First-principles data

trigonal Bi3Te2S [P-3m1, No. 164] | r²SCAN+rVV10 (remark: doubtful: so small a gap may close between the k-points) | theoretical band-gap energy 0.02 eV
trigonal ordered In0.75Ga0.25Sb [P3m1, No. 156], ε_biax = +4.5% in the (0001) plane | RPBE (remark: doubtful) | electronic DOS in a window of about ±0.2 eV centered on the Fermi energy 0.058 states/eV per atom
tetragonal PbAl2ZrO6 [P4/mmm, No. 123] | PBE | heat of formation -2.52 eV/atom
monoclinic HfO2, ε_biax = +2% in the (001) plane | PBE | maximum first-shell Hf–neighbour separation r_max 2.298 angstrom | εzz (z normal to the (001) plane) -1.653 %
Ti3GaN4 [P3m1] | GFN1-xTB (tight binding) | V/N 10.5 Å³ per atom
cubic ordered Si0.5Sn0.5 [Fm-3m, No. 225] | r²SCAN+rVV10 (remark: doubtful: it includes the strain energy of another functional's geometry) | ΔE relative to Amm2 -5.08 meV per atom
orthorhombic TiMoS5 [Pmn2_1, No. 31] | PET-MAD-S 1.6 (machine-learned potential) (remark: doubtful: it relaxed to a cell whose proportions differ from the given one's by over 8%) | V/N 25.8 Å³ per atom
orthorhombic TiMo3Te8 [Imm2, No. 44] | rev-vdW-DF2 | heat of formation -0.32 eV/atom
rhombohedral Y2MgP2Br2 [R3m, No. 160] | TPSS (remark: doubtful: it includes the strain energy of another functional's geometry) | heat of formation -1.35 eV/atom
ReAg2Cl6 [R-3], -0.8% biaxial strain in the (0001) plane | rev-vdW-DF2 | maximum spin magnetic moment on a single atom 2.257 μB | strain energy 0.664 meV per atom | mean in-plane stress σ∥ (positive = tensile) -0.410 GPa
Mg4CdZnO6 [P-3m1], +2% uniaxial strain along [11-20] | PBEsol | strain averaged over the two transverse directions -0.471 %
HfZrTi2O8 [Pm], -1% uniaxial strain along [001] | PBEsol | V/N 18.6 Å³ per atom
trigonal ordered Mg0.25Cd0.5Zn0.25S [P3m1, No. 156] | revPBE | theoretical smallest direct gap 1.752 eV
Ca2CuO2Br2, ultrathin sheet, +0.8% equibiaxial in-plane strain | PBEsol | average nearest-neighbour interatomic distance 2.373 angstrom | separation of the outermost nuclei along the surface normal 5.920 angstrom | shortest Br–neighbor distance in the first coordination shell 2.960 angstrom | maximum first-shell Br–neighbour separation r_max 3.069 angstrom
CrSe2, ultrathin sheet, uniaxially strained in-plane by +4%, normal to a shortest lattice vector, remaining dimensions unchanged | LDA | magnetic moment per atom 0.70 μ_B/atom
orthorhombic CrSBr [Pmmn, No. 59], under an applied pressure of 4 GPa | HSEsol | theoretical band-gap energy 1.47 eV; vs lab value: CrSBr (Pmmn) at ambient pressure: optical gap = 1.37 eV (20 K, exciton resonance from polarised reflectance)
SnSi2O6 [C222] | HSE06 | theoretical band-gap energy 5.11 eV
PdTe2, ultrathin sheet, +2% equibiaxial in-plane strain | GLLB-SC (remark: doubtful) | mh* (harmonic average over directions) 0.788 m₀
monoclinic TiSnTe4 [P2/m, No. 10], -1% strain applied along the [010] axis | LDA (VWN) | electronic DOS in a window of about ±0.2 eV centered on the Fermi energy 0.560 states/eV per atom
cubic SrHfO3 [Pm-3m, No. 221] | MACE-MPA-0+D3(BJ) (machine-learned potential) | heat of formation -3.61 eV/atom; vs lab value: SrHfO3 (Pnma): formation enthalpy = -426.26 kcal/mol (298 K)
orthorhombic HfWTi2O8 [Cmmm, No. 65], -1% strain applied along the [100] axis | HSEsol | maximum spin magnetic moment on a single atom 0.586 μB
cotunnite-type PbBr2 | PBEsol (remark: without LO-TO splitting) | top zone-centre optical mode 145 cm⁻¹
cubic RbW2O6 [Fd-3m, No. 227] | PW91 | electronic DOS in a window of about ±0.4 eV centered on the Fermi energy 0.504 states/eV per atom
Hf2TiVN4 [P2/m], -2.4% biaxial strain in the (001) plane | PBE | electronic DOS in a window of about ±0.4 eV centered on the Fermi energy 0.369 states/eV per atom | maximum spin magnetic moment on a single atom 1.081 μB | strain energy 19.46 meV per atom | mean in-plane stress σ∥ (positive = tensile) -12.62 GPa